Calculations on tetragonal Ag12Ga3Sn in P4/mmm with PBEsol yield a volume of 16.9 Å³ per atom.
With HSE03, we obtain for orthorhombic perovskite strontium molybdate(IV) in Imma ((001)-plane biaxial strain: -1.6%) a volume of 12.2 Å³ per atom.
With PBEsol, we obtain for orthorhombic Pt3Se in Cmcm a volume of 16.1 Å³ per atom.
Calculations on V2Cu3Ni3 in Pmmm with PBEsol yield a volume of 11.5 Å³ per atom.
With SevenNet-l3i5 (machine-learned potential), we obtain for cubic Ni7W in Fm-3m a volume of 11.2 Å³ per atom.
With PET-OMat-S (machine-learned potential), we obtain for trigonal MoPd2Ti3 in P-3m1 a volume of 15.8 Å³ per atom.
Calculations on monoclinic Co2PtSi4Ti in Pm with r²SCAN yield a volume of 13.5 Å³ per atom.
With SevenNet-l3i5 (machine-learned potential), we obtain for Hf6ZrTiO2 in P4/mmm a volume of 17.7 Å³ per atom.
With PBEsol, we obtain for monoclinic nickel tungstate (under 2 GPa) a volume of 10.3 Å³ per atom. Experiment gives NiWO4 (P2/c) at ambient pressure a volume of 10.65 Å³/atom (diffraction).
Calculations on tetragonal Al2Ta5W in P-4m2 with r²SCAN yield a volume of 17.0 Å³ per atom.
Calculations on tetragonal CdCu2Se4 in I41/a with PBEsol yield a volume of 20.4 Å³ per atom.
Calculations on trigonal C5MoSi2Ta2 in P3m1 (P3m1 ordered phase, 0% dissimilar pairs) with PET-OMAD-S (machine-learned potential) yield a volume of 12.2 Å³ per atom.
Calculations on tetragonal Pt4Si3Sr2 in I-4m2 ((100)-plane biaxial strain: -3%) with LDA yield a volume of 18.1 Å³ per atom.
With PBEsol, we obtain for tetragonal AgBa2O4Y in P4/mmm a volume of 19.8 Å³ per atom.
With PET-OMAD-S (machine-learned potential), we obtain for SrCa3Cu4 in P3m1 (+2% uniaxial strain along [1-100]) a volume of 27.0 Å³ per atom.
With MACE-MPA-0 (machine-learned potential), we obtain for rhombohedral AuF6Ir in R-3 a volume of 16.0 Å³ per atom.
With vdW-DF, we obtain for rhombohedral AgCa2Cl6Li in R3 (under 0.5 GPa) a volume of 26.1 Å³ per atom.
Calculations on tetragonal C2OZr6 in P42/mnm with HSE06 yield a volume of 16.5 Å³ per atom.
Calculations on Y2ScZn6Al6 in Fmmm with HISS yield a volume of 18.0 Å³ per atom.
Calculations on L12 PdCu3 in Pm-3m (+1.5% uniaxial strain along [110]) with OFR2 yield a volume of 12.3 Å³ per atom. Experiment gives unstrained PdCu3 (Pm-3m) a volume of 12.56 Å³/atom (diffraction).
Calculations on Lu6PdIn2 in P-62m with PET-OMat-S (machine-learned potential) yield a volume of 26.2 Å³ per atom.
Calculations on monoclinic Co4Ni2Pd3 in C2/m with r²SCAN yield a volume of 12.3 Å³ per atom.
With SevenNet-0 (machine-learned potential), we obtain for cubic FeGa in Pm-3m a volume of 12.3 Å³ per atom. In the lab, FeGa (R-3m) shows a volume of 13.33 Å³/atom (diffraction).
With PET-OMat-S+D3(BJ) (machine-learned potential), we obtain for tetragonal CHN in I4mm a volume of 13.9 Å³ per atom.
Calculations on tetragonal MoN4Na2Si in I-4 ((001)-plane biaxial strain: +3%) with r²SCAN yield a volume of 13.8 Å³ per atom.
Calculations on Mg4In4Al in Cm with PET-OMAD-S (machine-learned potential) yield a volume of 22.2 Å³ per atom.
With PBEsol, we obtain for Heusler Pd2SbY a volume of 18.9 Å³ per atom.
Calculations on hexagonal Cu15Pt in P-6m2 with r²SCAN yield a volume of 11.8 Å³ per atom.
Calculations on rhombohedral GeRh4Sc2Zn in R-3m with HSE06 yield a volume of 14.7 Å³ per atom.
With rev-vdW-DF2, we obtain for tetragonal Al5Co2Pt in I4/mmm a volume of 13.3 Å³ per atom.
Calculations on hexagonal KO2Y in P63/mmc with PBEsol yield a volume of 15.7 Å³ per atom.
Calculations on triclinic C6H4ClN3 in P-1 (under 0.5 GPa) with r²SCAN+D3(BJ) yield a volume of 10.1 Å³ per atom. As measured, C6H4ClN3 (P-1) at ambient pressure has a volume of 10.63 Å³/atom (100 K, diffraction).